Computed values

r²SCAN+rVV10 predicts that rutile-structured TiO2 ((001) film strained 25% of the way to the lattice of MoO2, space group I212121, the ideal rutile cell's axes a ≤ b) (remark: not checked against measurements; its symmetry isn't settled) has a unit-cell edge length a of 4.650 Å, a lattice constant b of 4.650 Å, a c-axis lattice constant of 2.928 Å and a formula unit volume Vfu of 31.65 Å3.

r2SCAN predicts that Sc5Pt9Si7 (space group P-6) has a lattice parameter along the a axis of 9.961 Å and a c-axis lattice parameter of 3.897 Å.

LDA gives zinc blende AlN with Ca on 16.7% of the cation sites and Hf on 16.7% of the cation sites (stress-free, one quasi-random Al32Ca8Hf8N48 cell) (remark: not checked against measurements) a unit-cell edge length a of 4.561 Å.

PBEsol gives wurtzite AlN with Ca on 8.33% of the cation sites and Hf on 8.33% of the cation sites ((0001) film at 0% biaxial strain, one quasi-random Al40Ca4Hf4N48 cell) (remark: not checked against measurements) a unit-cell edge length a of 3.210 Å and a c-axis lattice parameter of 5.044 Å.

r²SCAN+rVV10 predicts that a TiO2/SiO2 superlattice (anatase structure, (001) orientation) (2/2 cation-plane stacking, zero stress, P21/m, ideal anatase axes a ≤ b) (remark: not checked against measurements) has a unit-cell edge length a of 3.519 Å, a lattice constant b of 3.592 Å, a c-axis lattice constant of 9.322 Å, a formula unit volume Vfu of 29.36 Å3 and a largest departure of a unit-cell angle from 90° of 4.4 deg.

LDA gives polar orthorhombic (Pca21) ZrO2 with Gd on 6.25% of the cation sites, Ti on 3.12% of the cation sites and compensating vacancies on 1.56% of the O sites (stress-free, one quasi-random Zr29Gd2TiO63 cell) (remark: not checked against measurements) a unit-cell edge length a of 5.210 Å, a b of 5.042 Å and a c-axis lattice parameter of 5.060 Å.

Measurements on VRh (P4/mmm) find a = 2.749, c = 3.595 Å (diffraction). r2SCAN gives VRh (space group P4/mmm) (remark: the lattice has imaginary phonons at 295 K in one or more functionals) a lattice parameter along the a axis of 2.718 Å and a c-axis lattice parameter of 3.628 Å.

RPBE gives cubic Ir (space group Fm-3m) (held under 2 GPa of isotropic tension) a lattice parameter along the a axis of 3.893 Å.

As measured, ScPd3 (Pm-3m) has a = 3.969 Å (diffraction). RPBE gives L12 ScPd3 (space group Pm-3m) a lattice parameter along the a axis of 4.0452 Å.

PBEsol gives B/La co-substituted wurtzite AlN with cation-site fractions of 4.17% B and 4.17% La (no applied stress, one SQS realization with cell contents Al44B2La2N48) (remark: not checked against measurements) a unit-cell edge length a of 3.125 Å and a c-axis lattice parameter of 5.007 Å.

PBEsol gives Y-doped wurtzite GaN with Y on 8.33% of cation sites ((0001)-oriented film at -1% biaxial strain, single Ga44Y4N48 special quasirandom structure) (remark: not checked against measurements) a unit-cell edge length a of 3.203 Å and a c-axis lattice parameter of 5.254 Å.

r2SCAN gives zirconium-doped wurtzite Al0.75Sc0.25N (18.8% of the cation sites) with 6.25% compensating cation vacancies (no applied stress, one SQS realization with cell contents Al24Sc12Zr9N48) (remark: not checked against measurements) a unit-cell edge length a of 3.425 Å and a c-axis lattice parameter of 4.702 Å.

r²SCAN+rVV10 gives AlN:Sc (33.3 cat%), layered hexagonal structure with the layers fixed flat (in-plane lattice fixed to that of wurtzite (0001) at 0% biaxial strain, one Al32Sc16N48 special quasirandom structure) (remark: not checked against measurements) a unit-cell edge length a of 3.262 Å and a c-axis lattice parameter of 4.482 Å.

r2SCAN gives Sc- and Ta-codoped o-HfO2 (Pca2₁), Sc at 12.5% and Ta at 12.5% of the cation sublattice (no applied stress, one SQS realization with cell contents Hf24Sc4Ta4O64) (remark: not checked against measurements) a unit-cell edge length a of 5.232 Å, a b of 5.005 Å and a c-axis lattice parameter of 5.042 Å.

r²SCAN+rVV10 predicts that layered hexagonal (held flat) AlN with In on 8.33% of the cation sites, with the dopants filling adjacent basal planes in turn (stress-free, Al44In4N48 cell) (remark: not checked against measurements) has a unit-cell edge length a of 3.327 Å and a c-axis lattice parameter of 4.232 Å.

r2SCAN gives B3-type AlN with Er at 8.33% cation-site occupancy (no applied stress, one SQS realization with cell contents Al44Er4N48) (remark: not checked against measurements) a unit-cell edge length a of 4.439 Å.